* selenate jarosite KFe₃(SeO₄)₂(OH)₆: r2SCAN+U (remark: without LO-TO splitting) top zone-centre optical mode 3580 1/cm
* C₁₂H₈Br₂FeN₄ (Pnnm): r2SCAN+rVV10 (remark: has imaginary modes; without LO-TO splitting) top zone-centre optical mode 3225 1/cm
* Cu₂ZrS₃ (C2/m): r2SCAN (remark: has imaginary modes; without LO-TO splitting) top zone-centre optical mode 362 1/cm
* wurtzite cadmium telluride: r2SCAN+rVV10 (remark: without LO-TO splitting) top zone-centre optical mode 147 1/cm [observed: CdTe (F-43m): highest zone-centre phonon = 141 cm⁻¹ (Raman scattering)]
* scandium(III) sulfide (C2/c): r2SCAN (remark: without LO-TO splitting) top zone-centre optical mode 360 1/cm
* Hg3TeS2 (Cc): r2SCAN+rVV10 (remark: without LO-TO splitting) top zone-centre optical mode 271 1/cm
* Ca₃Hf₃MoN₈ (R3̄m): r2SCAN (remark: has imaginary modes; without LO-TO splitting) top zone-centre optical mode 669 1/cm
* pyrite-type PtP2 (Pa-3): r2SCAN (remark: without LO-TO splitting) top zone-centre optical mode 508 1/cm
* CdVO3 (Pnma): r2SCAN+U (remark: without LO-TO splitting) top zone-centre optical mode 896 1/cm
* Zr₅Sn₄ (P6₃/mcm): r2SCAN (remark: without LO-TO splitting) top zone-centre optical mode 253 1/cm
* K3Cr(OH)6 (R-3c): r2SCAN+U (remark: has imaginary modes; without LO-TO splitting) top zone-centre optical mode 3789 1/cm
* trirutile cobalt tantalate: r2SCAN+U (remark: without LO-TO splitting) top zone-centre optical mode 888 1/cm